DFT results

Sn3Si7 (I-4m2), +1.5% uniaxial strain along [110] | r2SCAN (remark: without LO-TO splitting) | top zone-centre optical mode 460 cm⁻¹
CsNbCl$_{6}$ (#148), at 8 GPa | r2SCAN (remark: without LO-TO splitting) | top zone-centre optical mode 398 cm⁻¹
ordered Mg$_{0.5}$Hg$_{0.5}$Se (#160) | PBEsol (remark: without LO-TO splitting) | top zone-centre optical mode 270 cm⁻¹
Y$_{3}$Sc$_{2}$InN$_{6}$ (#123) | HSE12 (remark: without LO-TO splitting) | top zone-centre optical mode 676 cm⁻¹
WRh (P4/mmm) | PBEsol (remark: without LO-TO splitting) | top zone-centre optical mode 184 cm⁻¹
KAgMgSeS (#2) | PBEsol (remark: without LO-TO splitting) | top zone-centre optical mode 358 cm⁻¹
Ga$_{5}$N$_{3}$As$_{2}$ (#160) | r2SCAN (remark: without LO-TO splitting) | top zone-centre optical mode 644 cm⁻¹
BeAg₂GeS₄ (I4̄2m, tetragonal) | PBEsol (remark: without LO-TO splitting) | top zone-centre optical mode 559 cm⁻¹
GeZr2C3 (P3m1) | MACE-MPA-0 (machine-learned potential) (remark: without LO-TO splitting) | top zone-centre optical mode 598 cm⁻¹
MgRhZnGa (F-43m) | optB88-vdW (remark: without LO-TO splitting) | top zone-centre optical mode 297 cm⁻¹
Ta$_{4}$W (#166), -4.5% uniaxial strain along [11-20], other dimensions held | MACE-MPA-0 (machine-learned potential) (remark: without LO-TO splitting) | top zone-centre optical mode 184 cm⁻¹
ordered Sr$_{0.5}$Ca$_{0.5}$Al$_{0.5}$Ga$_{0.5}$ (#216) | SevenNet-0 (machine-learned potential) (remark: without LO-TO splitting) | top zone-centre optical mode 160 cm⁻¹
ordered Ta$_{0.25}$Nb$_{0.75}$Mo (#47), -0.8% uniaxial strain along [010] | HSE06 (remark: without LO-TO splitting) | top zone-centre optical mode 260 cm⁻¹
YTiInGa (F-43m) | SOGGA (remark: not the ground state; without LO-TO splitting) | top zone-centre optical mode 187 cm⁻¹
InSb-IV (#63), -1.2% uniaxial strain along [001] | MACE-MPA-0 (machine-learned potential) (remark: doubtful: it relaxed to a cell whose proportions differ from the given one's by over 8%; without LO-TO splitting) | top zone-centre optical mode 133 cm⁻¹ [measured: unstrained InSb (zinc blende, F-43m): highest zone-centre phonon = 180 cm⁻¹ (Raman spectroscopy)]
FeO (#131), on the lattice of CuO | CHGNet 0.3.0 (machine-learned potential) (remark: without LO-TO splitting) | top zone-centre optical mode 583 cm⁻¹ [measured: unstrained FeO (rock salt, Fm-3m): highest zone-centre phonon = 320 cm⁻¹ (inelastic neutron scattering)]
BSi$_{2}$As (#122), +1% biaxial strain in the (100) plane, other dimensions held | MACE-MPA-0 (machine-learned potential) (remark: without LO-TO splitting) | top zone-centre optical mode 404 cm⁻¹
CaNiLiGa (#160), on the lattice of SrNiLiGa | HSE06 (remark: without LO-TO splitting) | top zone-centre optical mode 369 cm⁻¹
V$_{3}$B$_{4}$ (#71) | HSE06 (remark: without LO-TO splitting) | top zone-centre optical mode 938 cm⁻¹
Tl2Se (P-3m1), on the lattice of In2Se | HSE03 (remark: without LO-TO splitting) | top zone-centre optical mode 116 cm⁻¹
Nb$_{6}$TiPt (#200) | PBEsol (remark: without LO-TO splitting) | top zone-centre optical mode 256 cm⁻¹
ordered Cd$_{0.4}$Zn$_{0.6}$Se$_{0.6}$Te$_{0.4}$ (#160), +0.5% biaxial strain in the (11-20) plane | Stillinger-Weber (force field) (remark: without LO-TO splitting) | top zone-centre optical mode 311 cm⁻¹
NbSi2 (Cmcm) | CHGNet 0.3.0 (machine-learned potential) (remark: without LO-TO splitting) | top zone-centre optical mode 387 cm⁻¹
Sc$_{4}$PtIr$_{3}$ (#139) | PBEsol (remark: without LO-TO splitting) | top zone-centre optical mode 329 cm⁻¹
Sr4TeSe3 (R-3m) | r2SCAN+D3(BJ) (remark: without LO-TO splitting) | top zone-centre optical mode 190 cm⁻¹
Sc$_{2}$RuNi (#123) | HSE06 (remark: without LO-TO splitting) | top zone-centre optical mode 320 cm⁻¹
Ag$_{2}$GaBO$_{4}$ (#82), +0.75% biaxial strain in the (001) plane | r2SCAN (remark: without LO-TO splitting) | top zone-centre optical mode 879 cm⁻¹
Ca$_{2}$ZnO$_{3}$ (#71), on the lattice of Sr2ZnO3 | HSE06 (remark: without LO-TO splitting) | top zone-centre optical mode 535 cm⁻¹
o-HfO$_{2}$ (#29), -1% biaxial strain in the (001) plane | r2SCAN (remark: without LO-TO splitting) | top zone-centre optical mode 756 cm⁻¹ [measured: unstrained HfO2 (P21/c): highest zone-centre phonon = 773 cm⁻¹ (Raman scattering)]
Sb$_{3}$AlNAs$_{3}$ (#8), +3% biaxial strain in the (001) plane, other dimensions held | r2SCAN (remark: doubtful: it relaxed to a cell whose proportions differ from the given one's by over 8%; without LO-TO splitting) | top zone-centre optical mode 687 cm⁻¹
CaCo2O6 (P-31m), +2.25% uniaxial strain along [11-20] | r2SCAN (remark: doubtful: the cells may differ in a second way, such as a distortion that only some of them made, so their differences needn't come from the stated change; without LO-TO splitting) | top zone-centre optical mode 685 cm⁻¹
ordered Hg$_{0.4}$Zn$_{0.6}$S$_{0.6}$Te$_{0.4}$ (#160) | PBEsol (remark: without LO-TO splitting) | top zone-centre optical mode 317 cm⁻¹